First-principles data

Rb3TlCl4 (space group I4/mmm) by DFT-PBEsol → V/N 34.0 Å3/atom
cubic As₃BiGa₄ (space group P4̄3m, no. 215) by PET-OMAD-S (machine-learned potential) → V/N 24.8 Å3/atom
monoclinic I₄NbO₂Ta (space group Cm, no. 8) by r²SCAN+D3(BJ) → V/N 27.1 Å3/atom
cubic Cu₇P (space group Fm3̄m, no. 225) by DFT (r2SCAN) → V/N 11.6 Å3/atom
Mg3GeN (space group Pm-3m) by DFT-PBEsol → V/N 15.2 Å3/atom
hexagonal RhSb (space group P6₃/mmc, no. 194) by MACE-MPA-0 (machine-learned potential) → V/N 19.5 Å3/atom; vs measured: RhSb (Pnma): volume = 18.23 Å³/atom (diffraction)
chalcopyrite As₂MgSi by B3PW91 → V/N 23.5 Å3/atom
tetragonal Hf₂InW (space group P4/mmm, no. 123) by SCAN+rVV10 → V/N 19.4 Å3/atom
HgZnO2 (space group R3m) by r²SCAN+D3(BJ)-ATM → V/N 14.1 Å3/atom
cubic GaRh₂Zn (space group Fm3̄m, no. 225) by DFT-PBEsol → V/N 13.2 Å3/atom
triclinic As₂Ga₅InN₄ (space group P1, no. 1) by hybrid DFT (HSE06) → V/N 15.2 Å3/atom
rhombohedral H₆PdSr (space group R3̄m, no. 166), ε_[0001] = -1.5%, uniaxial by OFR2 → V/N 9.9 Å3/atom